Computed values

According to r²SCAN, Li2PtCu [F-43m, No. 216] has a net magnetic moment of 0.00 μB/atom.
At the r2SCAN+rVV10 level, Bi3InTe6 [C2/m, No. 12] shows an energy above competing phases of 30 meV/atom and a cohesive energy of 2.81 eV/atom.
According to r²SCAN, BaGa2Si4 [Cmc2_1, No. 36] (spin-unpolarized) has a formation energy of -0.28 eV/atom.
According to r2SCAN+U, LiSr6Cu2O9 [Immm, No. 71] has a shear modulus of 56 GPa and a Young's modulus of 143 GPa.
At the r2SCAN+U level, AuHfTiO5 [P2_1/c, No. 14] shows a formation energy of -2.69 eV/atom.
According to r²SCAN, the (11-20) Fe3IrO6 surface [R-3, No. 148] has an ionization energy of 5.08 eV.
At the r2SCAN+rVV10 level, Sc4Ir2Zn3Sn4 [P-43m] shows a net magnetic moment of 0.00 μB/atom.
According to r2SCAN+U, Mg3V2O5 [Immm] has a bulk modulus of 174 GPa.
At the r2SCAN+U level, Cr2GeO5 [P2_1/c, No. 14] shows a net magnetic moment of 0.00 μB/atom.
According to r2SCAN+U+rVV10, Bi2CuCoO6 [P1, No. 1] has a largest atomic moment of 0.99 μB, a magnetisation of 0.00 T and a lead of parallel spins over the best other order of -7 meV per magnetic atom.
According to PBEsol+DMFT at 600 K with a fixed double counting, La3Co2Pd18Si6 [Immm, No. 71] (double counting: fixed, bands: pbesol, kelvin: 600) has a magnetic ions' share of the states at the poorer edge of the gap by DMFT, taken as 0 if there is no gap or a wide band sets it of 0.00 %.
According to r2SCANh, beta-TeO3 has a volume of 11.4 Å³/atom. When it is measured, the volume is 11.27 Å³/atom (diffraction).
According to r2SCAN+rVV10, La2SbO5 [P-1] has a computed band gap of 2.83 eV.
At the HSE06 level, xenotime-type ScAsO4 shows a computed least direct gap of 6.00 eV.
At the r2SCAN+rVV10 level, ScNbOSe3 [R-3m, No. 166] shows a net magnetic moment of 0.00 μB/atom.
According to r²SCAN, PdSn [P63/mmc] has a formation energy of -0.49 eV/atom.
At the HSE06 level, CuFe2GeC2O4F12 [C2/m, No. 12] shows a computed band gap of 4.41 eV.
According to r²SCAN, MgTa2N4 [Cc, No. 9] has a shear modulus of 72 GPa and a Young's modulus of 191 GPa.
According to r²SCAN, the (131) SrNi5P3 surface [Cmcm, No. 63] (spin-unpolarized) has a surface energy of 1.41 J/m2.
At the r2SCAN+U level, MnRhZrO5 [Cc, No. 9] shows a formation energy of -2.29 eV/atom.
According to r²SCAN, AlBO3 [C2/m] has a volume of 7.7 Å³/atom. As measured, AlBO3 (R-3c) has a volume of 7.91 Å³/atom (diffraction).
At the r2SCAN+rVV10 level, CdBr2Cl3 [P1, No. 1] shows a shear modulus of 6 GPa and a Young's modulus of 17 GPa.
According to r²SCAN, Y2TiAl [P2_1/m, No. 11] has a density of 4.23 g/cm³, an energy above competing phases of 60 meV/atom, a cohesive energy of 4.34 eV/atom and a states at Fermi level of 0.62 per eV per atom.
According to HSE06, AlSiO2N [Cc, No. 9] has a computed least direct gap of 5.70 eV.
According to r²SCAN, the (001) Ti2W3Pt surface [P4/mmm, No. 123] has a work function of 4.13 eV.
At the r2SCAN+U level, VBrF2 [I4_1/amd, No. 141] shows a formation energy of -2.48 eV/atom.
At the r2SCAN+U level, MgMo2O5 [Cmcm, No. 63] shows a shear modulus of 60 GPa and a Young's modulus of 160 GPa.
At the r2SCAN+U+rVV10 level, Bi2Co2O5 [Pnc2, No. 30] shows a formation energy of -1.21 eV/atom.
According to r2SCAN+rVV10, the (011) MnFeTe2 surface [Pmma, No. 51] has an ionization energy of 4.86 eV.
According to r2SCAN+U, GeRu2O7 [C2/c, No. 15] has a volume of 10.2 Å³/atom.
At the r²SCAN level, Al2IrO5 [C2/c] (remark: the magnetic order is undecided) shows a largest atomic moment of 0.06 μB, a magnetisation of 0.02 T, a size of the spin polarisation at Fermi level of 3 % and a lead of parallel spins over the best other order of 0.0 meV per magnetic atom.
According to r²SCAN, Na2Ni3TiO6 [C2/m, No. 12] has a shear modulus of 90 GPa and a Young's modulus of 226 GPa.